Calculations on Ni₄CuAgPb₂ in P2₁/m (m/n superlattice, m = 2, n = 2) with r2SCAN yield a calculated E_g of 0.00 eV. With PBEsol, we obtain for L12 TmAl₃ a cell volume per atom of 18.3 Å3/atom. Calculations on CaBiSbO₄ in Cm (m/n superlattice, m = 1, n = 1) with revM06 yield a calculated E_g of 4.42 eV. With PBEsol, we obtain for MnFeCo₂Si₂ in P2₁/c (m/n superlattice, m = 2, n = 2) a density ρ of 7.047 g/cm³, an average nearest-neighbor distance of 2.285 Å, an a-axis length of 7.170 Å, a lattice parameter b of 6.757 Å, a lattice constant c of 5.542 Å and a β angle of the conventional unit cell of 90.16 deg. Calculations on HfTiI₅Br in Amm2 (m/n superlattice, m = 2, n = 2) with HSEsol (remark: doubtful) yield a magnetic moment per atom of 0.12 μB per atom. With LDA, we obtain for YLuBi₂O₈ in C2 (m/n superlattice, m = 1, n = 1) a calculated E_g of 0.87 eV. With r2SCAN, we obtain for HfIrNiSi₃ in R3m a density of states N(E) averaged over approximately E_F ± 0.4 eV of 0.273 states/eV per atom. Calculations on DyCuOSe in P4/nmm with SevenNet-l3i5 (machine-learned potential) yield a cell volume per atom of 16.6 Å3/atom. Calculations on ZrGeO4 in I41/amd with PBEsol yield a cell volume per atom of 11.7 Å3/atom. In the lab, ZrGeO4 (I41/a) shows a volume of 10.41 Å³/atom (diffraction). With PBEsol, we obtain for Fe₃Ni₃C₂ in P321 (m/n superlattice, m = 1, n = 1) a heat of formation of 0.07 eV per atom. With PET-OMat-S (machine-learned potential), we obtain for HfCrCu6 in P4/mmm (1 + 1 superlattice) a bulk modulus B of 118 GPa. Calculations on NbAu₄Ag in P4/mmm with HSE06 yield a calculated E_g of 0.00 eV. With PET-OMat-S (machine-learned potential), we obtain for La₂Cu₂Zn₄SiGe in Pmm2 (m/n superlattice, m = 1, n = 1) a bulk modulus B of 81 GPa. Calculations on cubic Nb₃Sn with r2SCAN yield an a-axis length of 5.302 Å, a density ρ of 8.857 g/cm³, an average nearest-neighbor distance of 2.729 Å and an average distance d_avg from Sn to the 12 nearest atoms of 2.964 Å. Experimentally, it has a = 5.29 Å (X-ray diffraction) and a density of 8.95 g/cm³ (Cr3Si type). Calculations on ordered Ta₀.₅Nb₀.₅S₂ in P6̄m2 (m/n superlattice, m = 3, n = 3) with HISS yield a calculated E_g of 0.00 eV. Calculations on Co₃Ni in P4/mmm with r2SCAN yield a heat of formation of -0.02 eV per atom. Calculations on BaPt₂BiSb in P2₁/m with r2SCAN yield an average distance d_avg from Ba to the 17 nearest atoms of 3.660 Å. Calculations on ZrPtSi₂ in Cmcm with r2SCAN+SOC yield a cell volume per atom of 16.4 Å3/atom. With r2SCAN, we obtain for Mg₂Zn₂SSe₃ in P4̄2₁m (m/n superlattice, m = 2, n = 2) a hole effective mass m_h* harmonically averaged over directions of 0.490 m_e. Calculations on LaCePt₈ in P4/mmm (m/n superlattice, m = 1, n = 1) with r2SCAN yield a density ρ of 16.23 g/cm³, an average nearest-neighbor distance of 2.656 Å, an a-axis length of 6.445 Å, a lattice constant c of 4.530 Å, an average distance d_avg from La to the 8 nearest atoms of 2.988 Å and an average distance d_avg from Ce to the 8 nearest atoms of 2.970 Å. With HSE06, we obtain for Sn3Te in P4/mmm (remark: doubtful: it includes the strain energy of another functional's geometry) a heat of formation of -0.02 eV per atom. Calculations on CrW3 in Immm with r2SCAN yield a density ρ of 16.80 g/cm³, an average nearest-neighbor distance of 2.664 Å, an a-axis length of 3.108 Å, a lattice parameter b of 4.400 Å, a lattice constant c of 8.725 Å and an average distance d_avg from Cr to the 8 nearest atoms of 2.674 Å. Calculations on ZrNbC in P3̄m1 (m/n superlattice, m = 2, n = 2) with HSE06 (remark: doubtful: it includes the strain energy of another functional's geometry) yield a heat of formation of -0.67 eV per atom. Calculations on NaSrZnBi in F4̄3m with PET-MAD-S 1.6 (machine-learned potential) yield a Poisson's ratio (Hill) of 0.335, a longitudinal wave speed c_L in a polycrystal of 2.709 km s⁻¹, a polycrystalline transverse sound velocity of 1.350 km s⁻¹ and a Debye temperature (elastic) of 145.2 K.